ordered W0.25Mo0.75N [P2/m], +1% strain applied along the [010] axis; PET-OMat-S (machine-learned potential); volume: 10.1 Å3/atom
V3Rb2O8 [P4bm]; PBE+U; magnetization M: 0.08 μB per atom
Ni3CoB2 [Fmm2]; PBE; magnetization M: 0.17 μB per atom
Ga2In2S3Se [P3m1], (0001) plane strained biaxially by +1%; HSE06@PBE; calculated smallest direct gap: 1.392 eV
Al2ScLaO6 [P-3m1]; SevenNet-0 (machine-learned potential) (remark: without LO-TO splitting); highest Γ-point phonon frequency: 829 cm-1
tetragonal strontium hafnium oxide; WC; calculated smallest direct gap: 4.098 eV; vs measured: SrHfO3 (Pnma): band gap = 6.1 eV (film, spectroscopic ellipsometry)
Sr6SnGeO2 [Imm2]; PBEsol; cell length a: 7.144 Å; lattice constant b: 10.10 Å; unit-cell parameter c: 7.164 Å; ρ_calc: 4.814 g/cm^3; avg. NN distance rNN: 2.691 Å
LiAg2H6 [P321]; revPBE (remark: doubtful: it includes the strain energy of another functional's geometry); ΔHf: 0.37 eV per atom
LaYO3 [P-3m1], +0.5% biaxial strain in the (10-10) plane; r²SCAN; volume: 15.1 Å3/atom
ordered W0.25Mo0.75O3, 2D slab, isotropic in-plane strain of +1%; LDA (remark: doubtful); ionization energy: 8.93 eV
CsCu4As3 [P4/mmm]; r²SCAN; ΔHf: -0.16 eV per atom
Ge2CO6 [C2], -0.8% biaxial strain in the (001) plane; SevenNet-l3i5+D3(BJ) (machine-learned potential); energy relative to the unstrained structure: 0.506 meV per atom; average of the two in-plane principal stresses (tension taken as positive): -0.897 GPa
Sc2InGaO6 [P-6m2]; mBJ; calculated smallest direct gap: 4.523 eV
B2 CdAu [Pm-3m]; PET-OMat-S (machine-learned potential); K0: 87 GPa
carbon, 2D slab, uniaxial strain of +2.4% in the sheet plane, transverse to the shortest primitive vector; SCC-DFTB+LJ (tight binding); lowest zone-centre optic mode frequency (negative when imaginary): 793.5 cm-1
Co4MoTi [F-43m]; PET-OMat-S (machine-learned potential); lowest zone-centre optic mode frequency (negative when imaginary): -75.22 cm-1
β-tetraphosphorus pentasulfide, shear strain of +5.4% between the [100] and [010] directions; r2SCAN+D3(BJ); avg. NN distance rNN: 2.106 Å; shortest S–neighbor distance in the first coordination shell: 2.099 Å; first-shell S bond distance (max.): 2.128 Å
Ag5CuIn2 [Pmm2], +5.4% shear strain between [100] and [001]; SevenNet-0 (machine-learned potential); energy relative to the unstrained structure: 1.680 meV per atom; σ_shear: 0.567 GPa
GaIn2P2As [Imm2]; HSE06@PBE; calculated energy gap: 1.45 eV
ordered Ge0.5Si0.5O2 [C2], (001) plane strained biaxially by -0.75%; LDA; effective mass of electrons: 0.61 mₑ
Al3In2P2As3 [R3m]; PBEsol; cell length a: 4.071 Å; unit-cell parameter c: 49.87 Å; ρ_calc: 4.157 g/cm^3; avg. NN distance rNN: 2.439 Å; shortest Al–neighbor distance in the first coordination shell: 2.357 Å; first-shell Al bond distance (max.): 2.479 Å
SnZrO4 [P-3m1], (0001) plane strained biaxially by -0.75%; PET-OMat-S+D3(BJ) (machine-learned potential); energy relative to the unstrained structure: 2.012 meV per atom; average of the two in-plane principal stresses (tension taken as positive): -3.083 GPa
rock-salt lead(II) selenide, -3% strain applied along the [111] axis; PBE; cell length a: 6.200 Å; ρ_calc: 7.984 g/cm^3; avg. NN distance rNN: 3.100 Å; shortest Se–neighbor distance in the first coordination shell: 3.100 Å; first-shell Se bond distance (max.): 3.100 Å; ⟨ε⊥⟩: 1.037 %; vs measured: unstrained PbSe (cubic, Fm-3m): a = 6.13 Å; unstrained PbSe (rock salt, Fm-3m): density = 8.26 g/cm³
Ni3Ru3ZrSc [P-4m2], at 2.5 GPa; PBEsol; average DOS within approximately ±0.2 eV of the Fermi level: 1.007 states/eV per atom
manganese(II) chromite [I41md]; PBE; calculated energy gap: 1.18 eV; vs measured: MnCr2O4 (Fd-3m): band gap = 2.5 eV (single crystal, 10 K, optical conductivity onset from reflectivity)
V2InAgO6 [Cmcm]; PBE+U; calculated band gap on the k-point mesh, which may exceed the true gap (0 if below 0.1 eV): 0.35 eV
CeAg2As2 [P-3m1]; PBE (remark: doubtful); effective mass of electrons: 6.36 mₑ
Cd2ScSbO6 [Fm-3m]; PBE; cell length a: 8.044 Å; ρ_calc: 6.221 g/cm^3; avg. NN distance rNN: 2.152 Å
AlGa2SbAs2 [P3m1]; LDA; volume: 24.2 Å3/atom
barium manganese trioxide [P63mc]; PBEsol; cell length a: 5.641 Å; unit-cell parameter c: 4.862 Å; ρ_calc: 5.956 g/cm^3; avg. NN distance rNN: 2.083 Å; minimum distance from Mn to any other atom: 1.896 Å; vs measured: a = 5.7, c = 4.816 Å (powder X-ray diffraction), density = 6.06 g/cm³ (α, BaNiO3 type, pycnometry)
GeSi2N4 [P21/m]; GLLB-SC; harmonic mean of the directional hole effective masses: 1.389 mₑ
Sc2MgTl [Fm-3m], on the lattice of Li2MgTl; PBEsol (remark: without LO-TO splitting); highest Γ-point phonon frequency: 307 cm-1